FeO$_{3}$Sb [R3c, no. 161] was studied in PBEsol (remark: doubtful), where its calculated smallest direct gap equals 0.993 eV.
Within LDA, Au$_{2}$PdSn [Fm-3m, no. 225] is found to have a calculated band gap of 0.00 eV.
zinc tin trioxide [C2/m, no. 12] (at 6 GPa) was studied in PET-MAD-S 1.6 (machine-learned potential), where its volume equals 11.7 Å³ per atom.
GeMg$_{2}$O$_{6}$Si [Cc, no. 9] ((010) in-plane biaxial strain of +2.4%) was studied in PBEsol, where its energy relative to the unstrained cell equals 8.173 meV/atom and its mean in-plane stress, positive in tension equals 5.242 GPa.
Within r2SCAN+D3(BJ), 1T-TiSe2 [P-3m1] (at 6 GPa) is found to have a density of states within about 0.2 eV of the Fermi level of 0.258 states/eV per atom and a mean Fermi velocity of 4.137 10⁵ m/s.
Within PBE, KRbAl2Ge2O8 [P3] (+3% biaxial strain in the (0001) plane) is found to have a volume of 17.3 Å³ per atom.
Ge$_{4}$Mo$_{2}$Si$_{4}$TaW [Imm2, no. 44] (at 20 GPa) was studied in PBE, where its volume equals 13.5 Å³ per atom.
Within MACE-MPA-0 (machine-learned potential), O$_{6}$ReW [I4/mmm, no. 139] is found to have an energy relative to the P4/mbm order of 9.729 meV/atom.
Within PBEsol, Ga$_{2}$InO$_{6}$Sc [R3, no. 146] ([1-100], [11-20] shear strain component = +3%) is found to have a mean electron mass of 0.29 electron masses.
Within LDA, 6R-tantalum(IV) selenide (initially R3m, polymorph 2) (remark: doubtful: it includes the strain energy of another functional's geometry) is found to have an energy relative to the trigonal prismatic (2H) structure of -7.86 meV/atom.
Hf5N5O2 [C2/m] was studied in PBE, where its density of states within about 0.4 eV of the Fermi level equals 0.112 states/eV per atom.
Within MACE-MPA-0 (machine-learned potential), ordered ZnTe$_{0.5}$S$_{0.5}$ [P4/mmm, no. 123] (remark: without LO-TO splitting) is found to have a top optical phonon of 181 cm⁻¹.
Within r2SCAN, Re2Co4TlGa [R-3m] (remark: not the ground state; doubtful: it includes the strain energy of another functional's geometry) is found to have an energy of formation of 0.40 eV per atom.
Ca4Te3Se [Pm-3m] was studied in PBE0@PBE, where its calculated smallest direct gap equals 3.126 eV.
L12 CuNi$_{3}$ was studied in LDA (remark: doubtful), where its net moment equals 0.34 μB per atom.
Within PBE, CdCuNaTe$_{2}$ [P-4m2, no. 115] is found to have a mean electron mass of 0.06 electron masses.
Within PET-OMAD-S (machine-learned potential), GeSc$_{2}$Se$_{2}$Te$_{2}$ [I-4m2, no. 119] is found to have a volume of 25.6 Å³ per atom.
Within r2SCAN, Co$_{2}$RuSi$_{6}$ [P-3m1, no. 164] ((11-20) in-plane biaxial strain of +1%) (remark: doubtful) is found to have an energy relative to the unstrained cell of 2.316 meV/atom.
SSe$_{5}$Zn$_{6}$ [P3m1, no. 156] was studied in PBEsol (remark: doubtful: it includes the strain energy of another functional's geometry), where its energy of formation equals -0.67 eV per atom.
When ZrSiO4 (I41/amd) is measured, the volume is 10.99 Å³/atom (diffraction). zirconium(IV) silicate [F-43m, no. 216] was studied in LDA, where its volume equals 22.9 Å³ per atom.
InNi$_{2}$Sb [Fm-3m, no. 225] was studied in MACE-MPA-0 (machine-learned potential), where its lowest optical phonon at the zone centre (negative if imaginary) equals -36.53 cm⁻¹.
Pt2Ni2Ga3Al3 [Pm] was studied in r2SCAN, where its density of states within about 0.2 eV of the Fermi level equals 0.208 states/eV per atom.
A sheet of HfTiS6 (-1% biaxial strain in its plane) was studied in PBE, where its hole mass (harmonic mean over directions) equals 0.405 m_e.
Within SevenNet-0 (machine-learned potential), Cu$_{2}$N$_{2}$Sr [P2/m, no. 10] ((010) in-plane biaxial strain of -0.75%) is found to have a volume of 14.1 Å³ per atom.
Measurements on unstrained SiO2 (P42/mnm) find an optical gap of 8.75 eV (single crystal, 290 K, optical absorption threshold). silicon(IV) oxide [Pna2$_{1}$, no. 33] (uniaxial strain ∥ [001]: +3.6%) was studied in HSE06, where its calculated smallest direct gap equals 7.343 eV.
Within MACE-MPA-0 (machine-learned potential), CdHgSSe [R3m, no. 160] (uniaxial strain ∥ [0001]: -0.5%) is found to have an energy relative to the unstrained cell of 0.136 meV/atom and a uniaxial stress, positive in tension of -0.303 GPa.
KLaO$_{6}$Zr$_{2}$ [P4/mmm, no. 123] was studied in PBEsol, where its volume equals 13.9 Å³ per atom.
Within MACE-MPA-0 (machine-learned potential), Cs2ClBr [P4/mmm] (-1.5% biaxial strain in the (001) plane) is found to have a volume of 38.7 Å³ per atom.
ordered Sc$_{0.75}$In$_{0.25}$N [P2$_{1}$/m, no. 11] (+1.5% [100] uniaxial strain, lateral dimensions fixed) was studied in r2SCAN, where its mean electron mass equals 0.45 electron masses.
Within MACE-MPA-0 (machine-learned potential), HfO$_{4}$W [Cmmm, no. 65] (remark: doubtful: it relaxed to a cell whose proportions differ from the given one's by over 8%) is found to have a volume of 12.7 Å³ per atom.
ordered Mg$_{0.5}$Zn$_{0.5}$O [R-3m, no. 166] (uniaxial strain ∥ [0001]: +2%) was studied in PBEsol, where its mean transverse strain equals -0.458 %.
Within PBEsol0, Cd$_{2}$HgSe$_{3}$ [P3m1, no. 156] is found to have a calculated band gap of 1.00 eV.